Computed values

Q: What does DFT-PBE give for Fe2Pt3Ni3 (Pmmm)?
A: The net spin moment is 1.2 μ_B/atom.

Q: What does DFT-PBEsol give for Au8O3S (P-42m) (under biaxial strain of +1.6% in the (001) plane)?
A: The electron band mass is 0.61 mₑ.

Q: What does DFT-PBE give for NbTi2W3N6 (P3m1)?
A: The mean density of states in a window of roughly ±0.4 eV centred on E_F is 0.409 states/eV per atom.

Q: What does PET-MAD-S 1.6 (machine-learned potential) give for Cu3Bi (Fm-3m)?
A: The V/N is 16 Å³/atom.

Measurements on unstrained NaYbS2 (R-3m) find a volume of 21.68 Å³/atom (293 K, diffraction).
Q: What does DFT-r2SCAN give for NaYbS2 (R-3m) (+1% uniaxial strain along [0001])?
A: The V/N is 22 Å³/atom.

Task: estimate the DFT-PBE result for V2H (I41/amd) (under biaxial strain of -2% in the (100) plane).
Answer: V/N 9 Å³/atom

Q: What does MACE-MPA-0+D3(BJ) (machine-learned potential) give for beta-Sn3N4?
A: The c44 is 26.59 GPa.

Task: estimate the DFT (LDA) result for CaPbCl4 (P4/nmm) (remark: doubtful: it includes the strain energy of another functional's geometry).
Answer: ΔE_f -1.7 eV/atom

Task: estimate the HSE06@PBE result for GeC (P63/mmc).
Answer: calculated E_g (direct) 0.827 eV

Q: What does PW91 give for GaNiO3 (R-3) (remark: not the ground state; doubtful: the run may have ended in a false, metastable or unconverged electronic or spin state)?
A: The net spin moment is 0.0 μ_B/atom.

Q: What does DFT-PBEsol give for Pt4S7Te (R3m)?
A: The V/N is 21 Å³/atom.

Measurements on PdSi (MnP type, Pnma) find a density of 7.76 g/cm³.
Task: estimate the DFT-PBE result for PdSi (P4/nmm).
Answer: theoretical density 7.704 g/cm^3, average nearest-neighbor distance ⟨d_NN⟩ 2.468 Å, a 3.395 Å, unit-cell edge length c 5.030 Å and average distance from the Pd site to its 10 nearest neighbors 2.698 Å